First-principles data

RbSn2P3O12 [R-3, #148], holes by HSE06+SOC (remark: The holes are so heavy that they may hop rather than move in bands, which the calculation assumes) => highest power factor over relaxation time (300 K) 5.1 ×10¹⁰ W/(m K² s), highest power factor over relaxation time (600 K) 5.7 ×10¹⁰ W/(m K² s), highest power factor over relaxation time (900 K) 6.4 ×10¹⁰ W/(m K² s)
FeIr2 [C2/m] by r2SCAN+SOC => orbital moments (spins along [1 0 −0.14], Fe) 0.092 μB, orbital moments (spins along b, Fe) 0.089 μB
orthorhombic TiLa2O5, Nb_Ti defect, in the growth that favours it most by r2SCAN with HSE06 band edges => formation energy with Fermi level in mid gap -1.03 eV
SnSb3(PO4)4 [Pm] by HSE06 => sizes of the largest moments within atomic spheres (Sn) 0.12 μB
Bi(0001) on B-ended ZrB2(0001) (aluminium diboride structure) by r2SCAN+rVV10 => work of adhesion (at most twice the metal's surface energy) 0.48 J/m²
In4PtRuSr2 [Amm2, #38] by r2SCAN => field gradient's asymmetry (Ru) 0.45, field gradient Vzz (Pt) 16.5 ×10²¹ V/m², field gradient's asymmetry (Pt) 0.29
AuPt3B [R-3m, #166] by r2SCAN => field gradient Vzz (B) -0.36 ×10²¹ V/m², quadrupole coupling size (B) 0.353 MHz, highest NQR line (B) 0.176 MHz
BaAu2GeS4 [C2221] by r2SCAN => rms displacement along one axis at 0 K (Ba) 0.047 Å, rms displacement along one axis at 0 K (Au) 0.040 Å, rms displacement along one axis at 0 K (Ge) 0.043 Å, rms displacement along one axis at 0 K (S) 0.055 Å
W2CuYO8 [P-1, #2], Nb_W defect, in the growth that favours it most by r2SCAN with HSE06 band edges (remark: further charges may be stable) => formation energy with Fermi level in mid gap -0.08 eV
Ag3(CO3)2 [P-1] by r2SCAN+rVV10 => hole mass (at 17° from the normal to the ab plane) 0.30 m_e, hole mass (at 17° from [110]) 1.6 m_e
Au2ZnF8 [P21/c, #14], Fe_Zn defect, in the growth that favours it most by r2SCAN with HSE06 band edges => formation energy with Fermi level in mid gap 0.55 eV
P4mm PbTiO3(100) on a Pn-3m Cu2O(110) substrate by r2SCAN+rVV10 => work of separation 1.46 J/m²
Fe4Ir2AlSi [P-4m2] by r2SCAN+SOC => orbital moments (spins along c, Ir) 0.025 μB, orbital moments (spins along c, Si) -0.002 μB, orbital moments (spins along a, Ir) 0.027 μB, orbital moments (spins along a, Si) -0.003 μB
AuPtBa2As2 [P-6m2, #187], Mössbauer hyperfine parameters of 197Au by r2SCAN+rVV10 => quadrupole splitting (Au) 4.54 mm/s, field gradient Vzz (Au) 42.8 ×10²¹ V/m², field gradient's asymmetry (Au) 0.00
Mn2CrV8 [C2/m, #12] by r2SCAN+SOC => magnetic anisotropy constant 0.084 MJ/m³, magnetic anisotropy energy 0.0093 meV per magnetic atom
P21/c Co2Al9(101) on P-3m1 Ge2Sb2Te5(0001) by r2SCAN+rVV10 with HSE06 band edges (remark: this method failed a lab check: a barrier's change between two metals on one substrate) => electron barrier -0.01 eV
CoPt5 [Cmmm] by r2SCAN => mean interband ε2 from 800 to 2500 nm 68
RuCoScY [F-43m, #216] by r2SCAN => mean spins with what they induce (Co) 0.79 μB
2D heterostructure PbI2/BiOI by r2SCAN+rVV10 with HSE06 band edges => electron barrier from the lower sheet into the upper 0.525 eV
CaFe2O4-type Sc2SrO4, Cl_O defect, site 4c at 0.29 0.25 0.84, in the growth that favours it most by r2SCAN with HSE06 band edges (remark: further charges may be stable) => formation energy with Fermi level in mid gap 0.70 eV
LiTbSe2 [R-3m] by r2SCAN => hole polaron mass 2.1 m_e
Cu2ZnGeSe4 [I-4], on the r2SCAN structure by G₀W₀@HSE06 => calculated band gap 1.37 eV; vs lab value: band gap 1.38 eV (powder, diffuse reflectance)
anatase TiO2 [I41/amd], C on O's site by r2SCAN with HSE06 band edges (remark: further charges may be stable) => transition level below conduction band (+4/-2) 0.54 eV
RbScSe2O6 [P63mc, #186] by r2SCAN => rms displacement along one axis at 298 K (Rb) 0.129 Å, rms displacement along one axis at 298 K (Sc) 0.095 Å, rms displacement along one axis at 298 K (Se) 0.093 Å, rms displacement along one axis at 298 K (O) 0.143 Å